Zr1.333Nb4.667Ni16Ge7 (Fm-3m), random alloy by DFT-r2SCAN => energy of formation -0.4 eV/atom
PtSe6V2 (C2/m, No. 12) by r2SCAN+rVV10 => energy of formation -0.7 eV/atom
HfxZr1−xSiO4 (x = 0.375) (I41/amd, No. 141), statistically disordered mixed crystal by DFT-r2SCAN => energy of formation -3.4 eV/atom
Cu2ZnGeS3Se (I-42m), random alloy by DFT-r2SCAN => energy of formation -0.5 eV/atom
SrMnO3 (C2221) by r2SCAN+U => energy of formation -2.6 eV/atom
NbPRu (Pnma, No. 62) by DFT-r2SCAN => energy of formation -0.9 eV/atom
NbxV1−xAl3 (x = 0.75) (I4/mmm, No. 139), statistically disordered mixed crystal by DFT-r2SCAN => energy of formation -0.4 eV/atom
AlxMo1−xN (x = 0.625) (P63mc, No. 186), statistically disordered mixed crystal by DFT-r2SCAN => energy of formation -0.9 eV/atom
(AlxY1−x)2O3 (x = 0.875) (R-3c, No. 167), statistically disordered mixed crystal by DFT-r2SCAN => energy of formation -3.3 eV/atom
ZnSnxSi1−xP2 (x = 0.375) (I-42d, No. 122), statistically disordered mixed crystal by DFT-r2SCAN => energy of formation -0.3 eV/atom
WxV1−xS2 (x = 0.95) (R3m, No. 160), statistically disordered mixed crystal by r2SCAN+rVV10 => energy of formation -0.9 eV/atom
Se4TeTi (C2/m, No. 12) by r2SCAN+rVV10 => energy of formation -0.6 eV/atom
Ca3PtZn3 (C2/m, No. 12) by DFT-r2SCAN => energy of formation -0.5 eV/atom
ScV0.25P0.75O4 (I41/amd), random alloy by DFT-r2SCAN => energy of formation -3.2 eV/atom
La3Ir0.75Ta0.25O7 (Cmcm, No. 63), statistically disordered mixed crystal by DFT-r2SCAN => energy of formation -3.1 eV/atom
Zr5P2S4 (R-3m) by r2SCAN+rVV10 => energy of formation -1.7 eV/atom
TaxNi1−xB (x = 0.5) (Cmcm, No. 63), statistically disordered mixed crystal by DFT-r2SCAN => energy of formation -0.4 eV/atom
AlC2Zr4 (Cmcm, No. 63) by DFT-r2SCAN => energy of formation -0.7 eV/atom
MnNbO6Sr2 (I4/m, No. 87) by DFT-r2SCAN => energy of formation -3.0 eV/atom
tetragonal LaO4V by DFT-r2SCAN => energy of formation -3.3 eV/atom
orthorhombic SiS2 (Ibam) by r2SCAN+rVV10 => energy of formation -0.7 eV/atom; vs measured: formation enthalpy = -250 kJ/mol, or -0.88 eV/atom (298 K, thermochemical tables)
AuBr4Na (P21/c, No. 14) by r2SCAN+rVV10 => energy of formation -0.7 eV/atom
BeHg2Te3 (Cmc21, No. 36) by r2SCAN+rVV10 => energy of formation -0.2 eV/atom
Cl4NaOTa (C2, No. 5) by r2SCAN+rVV10 => energy of formation -2.1 eV/atom
Zn0.625Cu0.375WO4 (P2/c), random alloy by DFT-r2SCAN => energy of formation -2.0 eV/atom
Ag2O3 (Fdd2, No. 43) by DFT-r2SCAN => energy of formation 0.0 eV/atom; vs measured: formation enthalpy = 33.9 kJ/mol (298 K)
DyFe2SiC (Cmcm) by DFT-r2SCAN => energy of formation -0.5 eV/atom
GexTi1−xO2 (x = 0.119) (P42/mnm, No. 136), statistically disordered mixed crystal by DFT-r2SCAN => energy of formation -3.1 eV/atom
AgCoO2 (P63/mmc) by DFT-r2SCAN => energy of formation -1.0 eV/atom
CuxAg1−xGaTe2 (x = 0.1) (I-42d, No. 122), statistically disordered mixed crystal by r2SCAN+rVV10 => energy of formation -0.3 eV/atom
6H-Ba3O9Sb2Zn by DFT-r2SCAN => energy of formation -2.3 eV/atom
Br4I3Ta3Te (P3m1, No. 156) by r2SCAN+rVV10 => energy of formation -0.8 eV/atom